Simulation summary

Crystal & Symmetry & Case & Method & Remark & Result & experimental value \\
\hline
rhombohedral ZrGe$_2$N$_4$ & #160 & +3% [0001] uniaxial strain & PBEsol & - & avg. transverse strain ε$_T$ -0.682 % & - \\
rutile SnO$_2$ & - & - & optB88-vdW & - & single-crystal elastic constant C33 350.9 GPa; single-crystal elastic constant C44 82.87 GPa; Poisson's ratio (Voigt–Reuss–Hill average) 0.280 & C33 449.6 GPa (cassiterite (rutile structure), 298 K), C44 103.1 GPa (cassiterite (rutile structure), 298 K), Poisson's ratio 0.29 (single crystal, Voigt-Reuss-Hill average of ultrasonic elastic constants) \\
MoSe$_2$ & - & 2D sheet & WC & - & theoretical lowest direct bandgap 1.452 eV & - \\
ScGa2N3 & P3m1 & on the lattice of ScIn2N3 & PBEsol & - & frequency of the lowest Γ-point optical mode (negative values denote imaginary frequencies) 104.3 cm^-1 & - \\
trigonal CaCd$_2$P$_2$ & #164 & -0.8% [11-20] uniaxial strain & PBEsol & without LO-TO splitting & highest optical phonon frequency at Γ 256 cm^-1 & - \\
trigonal TaWCN & #156 & - & SevenNet-0 (machine-learned potential) & - & B$_0$ 306 GPa & - \\
Mo2SSe3 & P3m1 & +1.5% shear strain between [1-100] and [11-20] & GW (G₀W₀@PBE) & - & theoretical E$_{gap}$ 1.05 eV & - \\
Hf1 Nb1 O6 Pb2 & P4/mmm, No. 123 & - & PBEsol & - & formation enthalpy -2.30 eV atom⁻¹ & - \\
hexagonal NbSSe & #187 & - & PBE+D3(BJ) & - & mass per unit volume 5.678 g/cm³; average distance from each atom to its closest neighbor 2.529 angstrom; unit-cell parameter a 3.358 angstrom; cell parameter along the c axis 12.21 angstrom; mean distance d$_{avg}$ of the 6 nearest atoms from the Nb site 2.529 angstrom & - \\
rhombohedral K$_2$TiWO$_6$ & #160 & - & LDA+U & - & effective mass of electrons 1.03 m₀ & - \\
Sr2AlSbO6 & Fm-3m & at 15 GPa & PBE+D3 & - & theoretical lowest direct bandgap 2.509 eV & - \\
SnSb$_2$Te$_4$ & - & 2D sheet, uniaxially strained in-plane by +6%, normal to a shortest lattice vector & LDA & - & EA 5.00 eV & - \\